{"formula": "AlScO₃", "sg": "R3c", "xc": "hybrid DFT (HSE06)", "theoretical smallest direct gap [eV]": 6.867}
{"formula": "GeSi₅", "sg": "P3m1", "xc": "WC", "volume [Å³ per atom]": 21}
{"formula": "Mo₂Nb₃TaC₃", "sg": "P3m1", "xc": "PET-OMat-S (machine-learned potential)", "volume [Å³ per atom]": 14}
{"formula": "Mg₅Se₂Te₃", "sg": "I4̄m2", "xc": "PET-OMAD-S+D3(BJ) (machine-learned potential)", "elastic constant C44 [GPa]": 15.30, "Poisson's ratio (Hill average)": 0.384, "longitudinal speed of sound in a polycrystal [km/s]": 3.892, "transverse speed of sound in a polycrystal [km/s]": 1.687, "elastic Debye temperature [K]": 184.3}
{"formula": "CsLaCl4", "sg": "R-3m", "case": "at 3 GPa", "xc": "DFT-PBEsol", "remark": "without LO-TO splitting", "highest zone-center phonon frequency [cm⁻¹]": 263}
{"formula": "PbCsI₃", "sg": "P4/mbm", "case": "-4.5% biaxial strain in the (001) plane", "xc": "PET-MAD-S 1.6 (machine-learned potential)", "energy relative to the unstrained cell [meV/atom]": 23.94, "mean in-plane stress, positive in tension [GPa]": -2.012}
{"formula": "cubic TiBaO₃", "sg": "Pm3̄m", "xc": "GW (G₀W₀@LDA)", "theoretical smallest direct gap [eV]": 3.336, "experimental value": "band gap = 3.41 eV (thermal gap from high-temperature equilibrium conductivity (above 600 C), conductivity minimum vs PO2)"}
{"formula": "Mn₂STe", "sg": "R3̄m", "xc": "PET-OMat-S (machine-learned potential)", "lowest optical phonon at the zone centre (negative if imaginary) [cm⁻¹]": 92.64}
{"formula": "brucite-type H₂NiO₂", "case": "at 2 GPa", "xc": "LDA+U", "volume [Å³ per atom]": 7, "experimental value": "H2NiO2 (P-3m1) at ambient pressure: volume = 7.80 Å³/atom (293 K, diffraction)"}
{"formula": "GeSb₂Te₄", "case": "sheet", "xc": "HSE03", "theoretical smallest direct gap [eV]": 0.972}
{"formula": "PbAs", "sg": "P6̄m2", "xc": "DFT (LDA)", "density of states within about 0.2 eV of the Fermi level [states/eV per atom]": 0.552, "mean Fermi velocity [10⁵ m/s]": 9.879}
{"formula": "Ag₂GeO₂", "sg": "C2/c", "case": "+2% uniaxial strain along [001]", "xc": "MACE-MPA-0 (machine-learned potential)", "volume [Å³ per atom]": 17}
{"formula": "Zn₂CdMgS₄", "sg": "P3m1", "xc": "DFT-PBEsol", "theoretical band gap [eV]": 1.8}
{"formula": "LiWO3", "sg": "Pm-3m", "xc": "DFT-PBE", "remark": "doubtful", "density of states within about 0.2 eV of the Fermi level [states/eV per atom]": 0.201}
{"formula": "antifluorite Rh₂As", "xc": "DFT (r2SCAN)", "volume [Å³ per atom]": 15}
{"formula": "CuY₂KS₄", "sg": "Cmcm", "case": "+0.5% biaxial strain in the (001) plane", "xc": "hybrid DFT (HSE06)", "theoretical smallest direct gap [eV]": 2.068}